Simulation summary

r²SCAN run on hexagonal cadmium telluride, under 3 GPa finished: lattice constant a = 4.530 Å, lattice constant c = 7.449 Å, density = 6.020 g/cm³, mean distance to the nearest neighbour = 2.780 Å, shortest distance from Te to its first shell of neighbours = 2.780 Å, longest distance from Te to its first shell of neighbours = 2.783 Å [experiment: CdTe (P63mc) at ambient pressure: a = 4.57, c = 7.47 Å; CdTe (wurtzite, P63mc) at ambient pressure: density 5.9 g/cm³ (300 K)]
GGA-PBEsol run on RuAgCu2 in P3m1 finished: lattice constant a = 2.652 Å, lattice constant c = 8.761 Å, density = 10.45 g/cm³, mean distance to the nearest neighbour = 2.569 Å
GGA-PBEsol run on MgZn2O3 (magnesium zinc oxide) in #139 finished: lattice constant a = 3.009 Å, lattice constant c = 12.73 Å, density = 5.854 g/cm³, mean distance to the nearest neighbour = 2.117 Å, shortest distance from O to its first shell of neighbours = 2.109 Å, longest distance from O to its first shell of neighbours = 2.131 Å
GGA-PBEsol run on zinc-blende GaP in F-43m, at 1.5 GPa finished: lattice constant a = 5.407 Å, density = 4.231 g/cm³, mean distance to the nearest neighbour = 2.341 Å, shortest distance from Ga to its first shell of neighbours = 2.341 Å, longest distance from Ga to its first shell of neighbours = 2.341 Å, change in volume = -1.694 % [experiment: GaP (F-43m) at ambient pressure: a = 5.45 Å (300 K); GaP (zincblende, F-43m) at ambient pressure: density 4.13 g/cm³ (300 K)]